Calculated properties

[DFT (PBEsol)] Ta2AsP (Imm2), (010) surface, 5.1 Å film: theoretical band gap E_g = 0.00 eV
[DFT (PBEsol)] pyrite-type zinc diselenide, (1 1 0) face, 6.6 Å slab: ionization energy = 5.06 eV
[DFT (r2SCAN)] In2Al4Ga2As5N3 (Pm): ρ = 4.970 g/cm3, nearest-neighbor distance averaged over all atoms = 2.134 angstrom, cell parameter a = 6.248 angstrom, lattice parameter b = 3.711 angstrom, unit-cell edge length c = 12.88 angstrom, interaxial angle β in the conventional cell = 90.16 degrees
[DFT (PBEsol)] AlCu (P-6m2), (11-20) face, 4.1 Å slab: γ_surf = 1.43 J/m²
[DFT (PBEsol)] ordered Ge0.2Si0.8 (R3m), neutral silicon-site vacancy (VSi) (site 2 of 8), 40-atom simulation cell, Ge-rich chemical potentials (remark: doubtful): energy of formation = 3.12 eV
[DFT (PBE)] Zn2SO (P-4m2): cell volume per atom = 15.9 Å3/atom
[DFT (PBEsol)] CaN2 (I4/mmm), (100) surface, 5.3 Å film: γ_surf = 0.67 J/m²
[rSCAN] ScAlN2 (R3m): theoretical band gap E_g = 3.41 eV
[rSCAN] ordered Hf0.5Ti0.5S2 (Cmmm), (0 1 0) face, 4.2 Å slab (remark: doubtful: it includes the strain energy of another functional's geometry): γ_surf = 0.76 J/m²
[DFT (PBEsol)] ZrNiSi2 (Pmn2_1): cell parameter a = 3.849 angstrom, lattice parameter b = 5.644 angstrom, unit-cell edge length c = 5.177 angstrom, ρ = 6.086 g/cm3, nearest-neighbor distance averaged over all atoms = 2.443 angstrom, min. internuclear distance = 2.344 angstrom
[DFT (r2SCAN)] NbSSe (P6_3mc), isolated sheet, 1L: DOS(E_F) = 0.937 states/eV per atom
[DFT (LDA)] Na6TlBi (R-3m), neutral bismuth-site vacancy (VBi), 32-atom supercell, elemental reference states (remark: doubtful: it includes the strain energy of another functional's geometry): energy of formation = 1.78 eV
[DFT (PBE)] titanium monosilicide (TiSi) (Cmmm), (0 1 0) face, 8.4 Å slab: average DOS within approximately ±0.2 eV of the Fermi level = 0.867 states/eV per atom
[DFT (PBE)] Cu3Al2, film, in (001) orientation,, slab thickness ca. 8 Å, Miller indices {210} in the underlying cubic lattice, Zn substitution at the outermost Al positions: theoretical band gap E_g = 0.00 eV
[DFT (PBEsol)] scandium aluminate (ScAlO3) (R3c), (11-20) face, 10.1 Å slab: ionization energy = 6.67 eV
[MS2] alpha-cristobalite silica (P4_12_12), silicon-site antimony (SbSi), x_Sb = 12.5%: total magnetization of the cell = 1 μ_B, highest spin moment of any atom = 0.224 μ_B
[DFT (PBEsol)] CSi3 (R3m), (11-20) face, 5.1 Å slab: nearest-neighbor distance averaged over all atoms = 1.977 angstrom, vertical distance between the film's topmost and bottommost nuclei = 4.491 angstrom, min. internuclear distance = 1.806 angstrom
[DFT (r2SCAN)] PdPb2 (I4/mcm), (1 0 1) face, 4.4 Å slab: E_vac − E_F = 4.13 eV
[DFT (LDA)] InSb3Te6 (R3m): average DOS within approximately ±0.4 eV of the Fermi level = 0.176 states/eV per atom
[revPBE+D3] ordered InTe0.5Se0.5 (R3m), isolated sheet, 2-layer slab (remark: doubtful): EA = 4.82 eV
[DFT (r2SCAN)] Ti2FeCo (P4/mmm) (remark: doubtful): average DOS within approximately ±0.4 eV of the Fermi level = 0.517 states/eV per atom, spin polarization ratio near the Fermi energy = 41.11 %, highest spin moment of any atom = 1.457 μ_B
[MACE-MPA-0 (machine-learned potential)] IrPtSi2 (P2_1/m), (0 1 0) face, 7.1 Å slab: γ_surf = 1.80 J/m²
[BLYP] CoWP (Pnma), (010) surface, 7.4 Å film (remark: doubtful: it includes the strain energy of another functional's geometry): γ_surf = 1.86 J/m²
[DFT (PBE)] Zn6S5Te (Cm), Ga substituting for Zn (site 5 of 6), 1 in 12: cell parameter a = 20.63 angstrom, lattice parameter b = 3.964 angstrom, unit-cell edge length c = 6.847 angstrom, average nearest-neighbor distance at the 4-coordinate dopant site = 2.535 angstrom, relative change in volume per atom = 2.063 %
[LDA (VWN)] CdCl2 (R-3m), sheet, 1 layer: theoretical band gap E_g = 3.68 eV; vs lab value: bulk CdCl2 (R-3m): band gap 6.4 eV (single crystal, near-normal-incidence reflectance)
[SevenNet-0 (machine-learned potential)] ordered WGe0.5Si1.5 (P2/m), neutral silicon-on-germanium antisite defect (SiGe), 24-atom supercell, elemental reference states: energy of formation = -0.62 eV
[DFT (r2SCAN)] Ti4GaAl3 (Pmmm): formation energy = -0.47 eV/atom
[HSE06@PBE] ilmenite-type lithium tantalate: theoretical widest gap in the density of states around E_F = 6.214 eV, theoretical highest occupied to lowest unoccupied eigenvalue gap = 6.214 eV; vs lab value: LiTaO3 (R3c): band gap 4.71 eV (UV absorption edge)
[DFT (PBE)] RbNaClI (P4mm), (1 1 0) face, 12.9 Å slab: nearest-neighbor distance averaged over all atoms = 2.944 angstrom, vertical distance between the film's topmost and bottommost nuclei = 9.859 angstrom, min. internuclear distance = 2.635 angstrom
[DFT (PBE)] Na2HgSI (P4/mmm): formation energy = -0.83 eV/atom
[DFT (PBEsol)] MgCdZn3Se5 (R3m), (11-20) face, 6.1 Å slab: ionization energy = 5.81 eV
[DFT (LDA)] ordered Hf0.5Zr0.5O2 (I4_1/a), (1 1 0) face, 7.1 Å slab: theoretical smallest direct gap = 3.499 eV